Computed values

| Crystal | Symmetry | System | Functional | Remark | Result | observed |
|---|---|---|---|---|---|---|
| GeMnSc | P4/nmm, tetragonal | - | SevenNet-l3i5 (machine-learned potential) | - | volume 16.9 Å³ per atom | - |
| CrB-type ScSi | - | at 2 GPa | SCAN | - | density of states within about 0.2 eV of the Fermi level 0.479 states/eV per atom; mean Fermi velocity 4.662 10⁵ m/s | - |
| alpha-CTa₂ | P3̄m1, trigonal | - | SevenNet-0 (machine-learned potential) | - | volume 14.0 Å³ per atom | volume = 13.77 Å³/atom (293 K, diffraction) |
| GaInLa₄N₂ | P6̄m2, hexagonal | on the lattice of Sc4InGaN2 | BEEF-vdW | - | computed band gap 0.00 eV | - |
| C₂₀H₁₂Br₂N₄O₄ | Cc, monoclinic | - | HSE06+D3(BJ) | doubtful: it includes the strain energy of another functional's geometry | formation energy -0.13 eV per atom | - |
| 1T-MoSe₂ | - | - | AM05 | doubtful: it includes the strain energy of another functional's geometry | formation energy -0.44 eV per atom | MoSe2 (P63/mmc): formation enthalpy = -234.4 kJ/mol (298 K, fluorine combustion calorimetry) |
| Nb₆Ta₅W | Immm, orthorhombic | - | SevenNet-l3i5 (machine-learned potential) | - | shear modulus (Hill average) 14.22 GPa; Young's modulus (Hill average) 41.65 GPa; Poisson's ratio (Hill average) 0.464; longitudinal speed of sound in a polycrystal 4.114 km/s; transverse speed of sound in a polycrystal 1.065 km/s; elastic Debye temperature 137.7 K | - |
| FeMn₄Ni₄Pt | P4/m, tetragonal | - | PET-OMat-S (machine-learned potential) | without LO-TO splitting | highest zone-center phonon frequency 268 cm⁻¹ | - |
| Pt2PdFe9 | P4/mmm | - | PBEsol | - | density of states within about 0.4 eV of the Fermi level 1.189 states/eV per atom; spin polarisation near the Fermi level -37.92 %; largest spin moment on one atom 2.669 μB | - |
| CoMn | Pm3̄m, cubic | - | MACE-MPA-0 (machine-learned potential) | - | volume 11.9 Å³ per atom | - |
| Al₂O₆PbZr | P4/mmm, tetragonal | - | MACE-MPA-0 (machine-learned potential) | without LO-TO splitting | highest zone-center phonon frequency 825 cm⁻¹ | - |
| CaIn₂O₆Si | Cc, monoclinic | -2.4% biaxial strain in the (001) plane | PBEsol | - | mean electron effective mass 0.34 electron masses | - |
| Cu₁₂NbTi₂ | I4/m, tetragonal | at 5 GPa | r2SCAN | - | volume 12.1 Å³ per atom | - |
| AgErIn | P6̄2m, hexagonal | - | MACE-MPA-0 (machine-learned potential) | - | volume 23.7 Å³ per atom | - |
| Pd7Cu | I4/mmm | - | r2SCAN | - | bulk modulus 183 GPa | - |
| La₂LiO₆Ta | P2₁/c, monoclinic | +1.2% shear strain between [100] and [010] | HSE06 | - | computed smallest direct gap 5.671 eV; energy relative to the unstrained cell 0.267 meV/atom; shear stress 0.551 GPa | - |
| CuGeP2 | Fdd2 | - | PBEsol | - | computed band gap 0.00 eV | - |
| Y4C3 | I-43d | at 1.5 GPa | PET-OMat-S (machine-learned potential) | - | volume 17.3 Å³ per atom | - |
| Ni₇Zn₃ | C2/m, monoclinic | no spin | LDA | doubtful: it includes the strain energy of another functional's geometry | energy relative to the ferromagnetic start 1.39 meV per Ni atom | - |
| Na₂O₃S | P2₁/c, monoclinic | - | SevenNet-0 (machine-learned potential) | - | shear modulus (Hill average) 13.57 GPa; Young's modulus (Hill average) 35.54 GPa; Poisson's ratio (Hill average) 0.310; longitudinal speed of sound in a polycrystal 4.378 km/s; transverse speed of sound in a polycrystal 2.298 km/s; elastic Debye temperature 320.7 K | - |
| ZnWO4 | P2/c | -1% biaxial strain in the (010) plane | r2SCAN | - | volume 10.9 Å³ per atom | unstrained ZnWO4 (P2/c): volume = 11.07 Å³/atom (293 K, diffraction) |
| BiO₆ScSr₂ | Fm3̄m, cubic | - | HSEsol | - | volume 13.6 Å³ per atom | - |
| Co₃Si₅W | I4̄m2, tetragonal | - | r²SCAN+rVV10 | - | density of states within about 0.2 eV of the Fermi level 0.261 states/eV per atom | - |
| Co₆TaW | Pmm2, orthorhombic | -1% biaxial strain in the (001) plane | PET-OMat-S (machine-learned potential) | - | energy relative to the unstrained cell 3.230 meV/atom; mean in-plane stress, positive in tension -4.401 GPa | - |